Ta7Fe3B8 (P6/mmm): calculated and measured properties

Band gap
- experiment: 0 eV (metallic, no gap)
- calculated, DFT (r2SCAN): 0.00 eV
- calculated, DFT (PBE): 0.00 eV

Lattice constant a
- experiment: 8.279 Å (hexagonal Nb7Fe3B8 type, powder X-ray diffraction)
- calculated, DFT (PBE): 8.302 Å

Volume
- experiment: 10.86 Å³/atom (295 K, diffraction)
- calculated, DFT (r2SCAN): 10.88 Å³/atom
- calculated, DFT (PBE): 10.95 Å³/atom